Calculated properties

At the r²SCAN+D3(BJ) level, PbGa4Te7 (P-3m1, #164) shows a density of states N(E) averaged over approximately EF ± 0.4 eV of 0.358 states/eV per atom.
According to DFT-PBEsol, HfTaAl3C4 (P-6m2, #187) has a cell volume per atom of 11.3 Å³ per atom.
According to DFT-PBE, AlBNSb (R3m, #160) (keeping the AlBNAs lattice) has a density of states N(E) averaged over approximately EF ± 0.2 eV of 0.139 states/eV per atom.
According to PBE+D3(BJ), Mo2Se3Te (P3m1, #156) (+1.5% strain along [0001], no Poisson relaxation) (remark: doubtful) has an εs of 15.9.
At the DFT-PBEsol level, Mo2Ga5 (P4/mbm, #127) (+5.4% [100]/[001] shear strain) shows a density of states N(E) averaged over approximately EF ± 0.4 eV of 0.467 states/eV per atom, a strain-induced change in total energy of 6.188 meV atom⁻¹ and a shear stress of 2.449 GPa.
At the vdW-DF-cx level, antifluorite magnesium plumbide (remark: doubtful) shows a density of states N(E) averaged over approximately EF ± 0.2 eV of 0.064 states/eV per atom.
At the DFT-PBEsol level, MgZnO2 (P3m1, #156) ((11-20)-plane biaxial strain: +3%, cell clamped out of plane) shows an average nearest-neighbor distance of 2.009 angstrom, a shortest O–X distance (X in the first shell) of 2.001 angstrom and a largest O–ligand distance in the first coordination shell of 2.033 angstrom.
At the SevenNet-l3i5 (machine-learned potential) level, H2SiMoO6 (R-3, #148) (remark: without LO-TO splitting) shows an ω_max(Γ) of 1358 1/cm.
According to DFT-PBEsol, a two-dimensional (2D) nanosheet of thallium gallium disulfide (TlGaS2) (ε_biax = -1% in plane) (remark: without LO-TO splitting) has an ω_max(Γ) of 319 1/cm.
According to DFT-PBE, MgCd2HgTe4 (Cm) has an average nearest-neighbor distance at the 4-coordinate Hg site of 2.882 angstrom.
At the MACE-MPA-0 (machine-learned potential) level, wurtzite aluminum nitride (P63mc, #186) shows a second-order elastic constant C44 of 101.4 GPa, a νH of 0.246, a Vickers hardness HV from an empirical formula of 16.23 GPa, a speed of sound (longitudinal, polycrystalline) of 10.00 km/s, a speed of sound (shear waves, polycrystal) of 5.806 km/s and a θD from elastic constants of 871.1 K. Experimentally, AlN (P63mc) has a C44 of 120 GPa (wurtzite, 300 K), a Poisson's ratio of 0.25 (ceramic, hot-pressed), a Vickers hardness of 1230 kgf/mm², or 12.06 GPa (wurtzite), a longitudinal speed of sound of 10.45 km/s (ceramic, sintered, 1-2% porosity, typical value), a transverse speed of sound of 6.4 km/s (from the single-crystal elastic constants) and a Debye temperature of 950 K (hexagonal, from elastic constants, from polycrystalline elastic constants).
At the rev-vdW-DF2 level, phenacite-type germanium nitride shows a heat of formation of -0.12 eV per atom. Experimentally, Ge3N4 (phase not stated) has a formation enthalpy of -61.9 kJ/mol (298 K).